Mg4Cu3O7 in R-3m / PBE / cell volume per atom 9.6 A^3/atom
Ge2NiPd in No. 31, uniaxially strained by +1% along [010] / PBE / cell volume per atom 15.3 A^3/atom
PbZnO2 in P4/nmm, +3% biaxial strain in the (001) plane / PBEsol / cell volume per atom 18.2 A^3/atom
Si6Ta2V in No. 21 / PBEsol / cell volume per atom 13.8 A^3/atom
As5Ta3 in No. 47 / r2SCAN / cell volume per atom 17.1 A^3/atom
Se3Ta2 in No. 11 / PBE / cell volume per atom 20.4 A^3/atom
GeO6Si2 in No. 21, under biaxial strain of -0.8% in the (010) plane / PET-OMAD-S (machine-learned potential) / cell volume per atom 14.6 A^3/atom
ordered Mg0.2Cd0.8O in No. 186 / SevenNet-l3i5 (machine-learned potential) / cell volume per atom 16.2 A^3/atom
SiTeO4 in Cmmm / MACE-MPA-0 (machine-learned potential) / cell volume per atom 11.2 A^3/atom
4H-CSi, at a pressure of 10 GPa / Tersoff (force field) / cell volume per atom 9.9 A^3/atom [experiment: CSi (R3m) at ambient pressure: volume = 10.33 Å³/atom (diffraction)]
AsAuLi2S4 in No. 111 / WC / cell volume per atom 20.9 A^3/atom
N2OTi2 in No. 36 / r2SCAN / cell volume per atom 16.5 A^3/atom
FePt2Ni in P4/mmm / PBEsol / cell volume per atom 13.2 A^3/atom
Ga16Ni6PtTi6 in No. 225 / PBE / cell volume per atom 14.7 A^3/atom
ordered Hf0.5Zr0.5O2 in No. 7 / SevenNet-0 (machine-learned potential) / cell volume per atom 11.5 A^3/atom
ZnTe in F-43m / MACE-MPA-0 (machine-learned potential) / cell volume per atom 29.9 A^3/atom [experiment: volume = 28.08 Å³/atom (diffraction)]
magnetite (Fe3O4), at a pressure of 2 GPa / PET-OMat-S (machine-learned potential) / cell volume per atom 11.3 A^3/atom [experiment: Fe3O4 (Fd-3m) at ambient pressure: volume = 10.56 Å³/atom (diffraction)]
Al3Cu2Ru5 in No. 10, at a pressure of 5 GPa / PW91 / cell volume per atom 13.1 A^3/atom
F3Ga2In2N3 in No. 146 / PET-MAD-S 1.6 (machine-learned potential) / cell volume per atom 13.6 A^3/atom
Mg4MnO5 in No. 139, under biaxial strain of +1% in the (001) plane / rigid-ion Morse (force field) / cell volume per atom 9.9 A^3/atom
TaNb2P3 in P-6m2 / PBE / cell volume per atom 16.1 A^3/atom
InS in No. 225 / PBEsol / cell volume per atom 21.8 A^3/atom [experiment: InS (Pnnm): volume = 23.29 Å³/atom (diffraction)]
Bi2GeSb2Te7 in No. 156, under biaxial strain of +1% in the (0001) plane / rev-vdW-DF2 / cell volume per atom 32.8 A^3/atom
Co3NiSi8 in No. 12 / PET-OMat-S (machine-learned potential) / cell volume per atom 12.8 A^3/atom